First-principles data

At the r²SCAN, intrinsic part, bands filled at 300 K level, AuIrTi6 in Pm-3 (remark: without its moments) shows a r2SCAN spin Hall conductivity with spin polarization parallel to the spin current of 49 ħ/e S/cm and a spin Hall conductivity σ_SH from the r2SCAN meta-GGA of 183 ħ/e S/cm. According to r²SCAN, UNa5O5 in C2/m has a ΔE_f of -2.31 eV atom⁻¹. At the Boltzmann equation in r²SCAN level, Ta2CaO6 in Pnma shows a relative coherence contribution to the lattice thermal conductivity at 300 K (BTE, r2SCAN) of 8.76 %, a r2SCAN Boltzmann-transport lattice thermal conductivity anisotropy (highest/lowest direction) at 300 K of 2.62, a lowest directional κ_L at 300 K (r2SCAN) of 3.71 W/(m K), a mean ratio of phonon line width to phonon frequency at 300 K (DFT-BTE, r2SCAN) of 2.01 % and a BTE-calculated mean phonon thermal conductivity κ_ph at 300 K using the r²SCAN functional of 5.90 W/(m K). At the r²SCAN, for the best-conducting or the mean polarisation level, BaPdGe2 in Pmmn (remark: above a zero of ε1 at 1.62 eV that is too damped to count) shows an E_pl of the lowest plasmon mode (best-conducting or average polarization) of 12.20 eV. According to r²SCAN, Ga3Co4V in I4/mmm has a shear modulus of elasticity of 90 GPa and a tensile modulus of 234 GPa. According to HSE06, Sc4O4SeS2 in Amm2 has a calculated E_gap of 2.20 eV. At the r²SCAN level, Ca2Pd3Au in R-3m shows a total magnetic moment per atom of 0.00 Bohr magnetons per atom. According to r²SCAN+rVV10, SnTe2 in P-3m1 has a Λ at κ_cum/κ_L = 0.5 (r2SCAN phonon BTE, 300 K) of 13.2 nm and a four-phonon scattering rate of heat-carrying phonons normalized to their total rate at 300 K (Boltzmann equation, r2SCAN functional) of 7.0 %. According to r²SCAN+rVV10, the (201) face of downeyite (SeO2) has a specific surface energy of 0.38 J m-2. At the r²SCAN level, the (100) face of Fe8Si in C2/m shows a specific surface energy of 2.40 J m-2. Experiment gives Sc2O3 (Ia-3) a thermal conductivity of 16.5 W/(m K) (undoped) and a thermal conductivity of 18 W/(m K) (295 K). According to Boltzmann equation in PET-MAD, on a structure that the potential relaxed and DFT didn't, Sc2O3 in Ia-3 (temperature: 300) has a coherence fraction κ_C/κ_L at 300 K (MLIP, BTE) of 9.44 %, a τ_4ph⁻¹/τ_tot⁻¹ for heat-carrying phonons at T = 300 K (machine-learned potential, Boltzmann equation) of 2.4 %, a phonon mean free path at 50% cumulative lattice thermal conductivity at 300 K (BTE, machine-learning potential) of 72.5 nm, a lattice thermal conductivity κ_a at 300 K (Boltzmann transport, ML potential) of 12.63 W/(m K), a MLIP-based phonon thermal conductivity in the b direction at 300 K from Boltzmann transport theory of 12.63 W/(m K) and a lattice thermal conductivity along the c axis at 300 K (BTE, MLIP) of 12.63 W/(m K). As measured, PtS2 (P-3m1) has a band gap of 0.95 eV (layer-type structure). At the QSGW level, PtS2 in P-3m1 shows a calculated E_gap of 0.63 eV. At the r²SCAN+rVV10 level, the (0001) face of CaGeSe2 in R-3m (remark: may be polar) shows a specific surface energy of 1.74 J m-2. According to r²SCAN, Ta2LaKO7 in Amm2 has a crystal density of 6.46 g/cm³, a ΔE vs. competing phases of 51 meV atom⁻¹ and an atomisation energy per atom of 6.89 eV atom⁻¹. According to strained cells' levels (r²SCAN, without spin-orbit coupling), ZnSc2S4 in Fd-3m has a DP constant for holes of 1.0 eV. At the r²SCAN+U level, V3Hf2Li3O10 in P-1 shows a maximum local magnetic moment of 1.53 Bohr magnetons, a saturation magnetization of 0.00 T and a FM stabilisation energy against the most favourable competing order of -11 meV per magnetic atom. At the r²SCAN level, the (101) face of CsSrSiO4H in P2_1 shows a specific surface energy of 0.54 J m-2. At the r²SCAN level, Ni3ScB2 in Imma shows a twice the first moment of the Eliashberg function α²F(ω) of 399 meV² and an ω_log (r2SCAN) of 24.8 meV. According to r²SCAN, the (100) surface of Sc2SnTe4 in Pnma has a specific surface energy of 0.27 J m-2. Experimentally, SnK4O4 (P-1) has a density of 3.12 g/cm³. According to r²SCAN, SnK4O4 in P-1 has a crystal density of 3.13 g/cm³, a ΔE vs. competing phases of -99 meV atom⁻¹ and an atomisation energy per atom of 3.68 eV atom⁻¹. At the Boltzmann equation in r²SCAN level, Ti3MnSe6 in R-3 shows a relative coherence contribution to the lattice thermal conductivity at 300 K (BTE, r2SCAN) of 10.02 % and a mean ratio of phonon line width to phonon frequency at 300 K (DFT-BTE, r2SCAN) of 3.28 %. At the DD-r²SCANH with spin-orbit coupling level, InLa3O6 in Cmc2_1 shows a calculated E_gap of 5.16 eV. At the r²SCAN level, V3Te4 in C2/m shows a degree of cancellation of the positive thermal expansivity contribution by negative-γ phonon modes at T = 300 K (r2SCAN meta-GGA) of 0.00 %, a mean linear thermal expansion coefficient at 300 K within the full quasi-harmonic approximation (r2SCAN) of 18.1 ppm/°C and an abs(mean α_L − 21 × 10⁻⁶/K) at 300 K (r²SCAN) of 4.6 ppm/°C. At the r²SCAN+rVV10 level, RbAu4Bi4 in P42/nmc shows a total magnetic moment per atom of 0.00 Bohr magnetons per atom. At the r²SCAN+rVV10, from the optical spectrum level, Sc4TeS2 in Cmcm shows a Drude plasma frequency of 2.38 eV. According to r²SCAN, Mn2Fe21B6 in Fm-3m has a shear modulus of elasticity of 82 GPa and a tensile modulus of 211 GPa. At the r²SCAN+rVV10 level, Li2Sr3Nb4O13 in I4/mmm shows a volume of 12.3 Å3/atom. According to r²SCAN, from the Fermi surface, Ni2LiSi in Fm-3m has a mean plasma energy ħω_p of 6.96 eV. According to r²SCAN, BeZn3Se4 in P-43m has a calculated E_gap of 2.48 eV. At the r²SCAN+rVV10 level, TiGeTe4 in Cmc2_1 shows a lattice contribution to the thermal conductivity along a at 300 K (Boltzmann transport, r2SCAN functional) of 6.26 W/(m K), a κ_ph(300 K) parallel to b from the Peierls–Boltzmann equation at the r²SCAN level of 0.86 W/(m K), a lattice thermal conductivity κ_L in the c direction at 300 K from the phonon BTE with the r2SCAN functional of 2.20 W/(m K), a Λ at κ_cum/κ_L = 0.5 (r2SCAN phonon BTE, 300 K) of 33.1 nm, a directionally averaged lattice thermal conductivity κ_l at 300 K for a monoisotopic composition (Peierls–Boltzmann equation, r2SCAN) of 3.17 W/(m K) and a four-phonon scattering rate of heat-carrying phonons normalized to their total rate at 300 K (Boltzmann equation, r2SCAN functional) of 8.5 %. At the r²SCAN level, Ca6Sn2NF in Fm-3m shows a bulk elastic modulus of 50 GPa. According to Boltzmann equation in PET-MAD, on a structure that the potential relaxed and DFT didn't, K3Ag3As2 in R-3m (temperature: 300) has an average lattice thermal conductivity at 300 K from the Boltzmann transport equation with a machine-learned potential of 0.63 W/(m K), a lattice thermal conductivity (LTC) along the highest-LTC direction, MLFF-based BTE, 300 K of 0.66 W/(m K), a lowest directional lattice thermal conductivity at 300 K from the Boltzmann transport equation with a machine-learning interatomic potential of 0.58 W/(m K), a lattice thermal conductivity anisotropy ratio κ_max/κ_min at 300 K (BTE, machine-learned potential) of 1.13, a mean phonon thermal conductivity κ_ph at 300 K for isotopically pure material (Boltzmann transport, machine-learned force field) of 0.63 W/(m K) and an average phonon linewidth as a percentage of frequency at 300 K from a BTE calculation with a machine learning potential (MLP) of 4.83 %.